Calculated properties

compound	symmetry	system	theory	remark	result	experimental value
hexagonal tin zinc selenide SnZnSe₂	#186	-	GW (G0W0@r2SCAN)	-	calculated minimum direct band gap 1.345 eV	-
orthorhombic gallium aluminum nitride Ga₂AlN₃	#20	-	r2SCAN meta-GGA	-	ΔHf -1.01 eV atom⁻¹	-
trigonal Ag₂BaMgO₈Ta₂	#147	-	DFT (PBEsol)	-	volume 14.4 Å3/atom	-
cubic NiCuGaAl intermetallic	#216	-	HSEsol+SOC	-	calculated energy band gap 0.00 eV	-
Fe2CoB2	P4/mbm	-	PBEsol+SOC	-	near-Fermi-level density of states (DOS, window half-width ≈ 0.2 eV) 0.925 states/eV per atom; maximum atom-resolved spin moment 1.610 Bohr magnetons; maximum absolute site-resolved orbital moment m_orb 0.034 Bohr magnetons	-
NiAs-type vanadium(II) sulfide	#194	2.5 GPa	vdW-DF3-opt1	-	volume 12.8 Å3/atom	VS (P63/mmc) at ambient pressure: volume 14.21 Å³/atom (diffraction)
Cd3Mg4SSe6	Cm	-	MS0	doubtful: it includes the strain energy of another functional's geometry	ΔHf -1.08 eV atom⁻¹	-
orthorhombic TaNbMn intermetallic	#74	ferromagnetic configuration	WC	-	net magnetic moment μ 0.23 μB per atom	-
triclinic F₇PbSb	#2	-	DFT-LDA	doubtful	directional harmonic mean hole mass ⟨1/mh*⟩⁻¹ 2.939 m_e	-
B₃GaN₂P₂	-	two-dimensional structure	GLLB-SC	-	calculated energy band gap 2.60 eV	-
trigonal O₂SbTi₃	#164	-	MACE-MPA-0 (machine-learned potential)	-	lowest q = 0 optical phonon frequency ν_opt (minus sign if imaginary) 76.61 cm-1	-
cubic lead tungsten oxide Pb₃WO₆	#225	-	r2SCAN meta-GGA	-	directional harmonic mean hole mass ⟨1/mh*⟩⁻¹ 0.307 m_e	-
rhombohedral Zr₂IrGa₃ intermetallic	#166	-	DFT (PBEsol)	-	near-Fermi-level density of states (DOS, window half-width ≈ 0.2 eV) 0.604 states/eV per atom	-
orthorhombic Ca₂SiTe₄	#65	-	DFT (PBEsol)	-	volume 33.0 Å3/atom	-
Sr2SbTaO6	R-3	at 6 GPa	PET-OMAD-S (machine-learned potential)	-	lowest q = 0 optical phonon frequency ν_opt (minus sign if imaginary) -41.03 cm-1	-
trigonal strontium cobalt palladium oxide SrCoPdO₆	#149	-	PET-OMat-S (machine-learned potential)	without LO-TO splitting	ω_max(Γ) 597 cm-1	-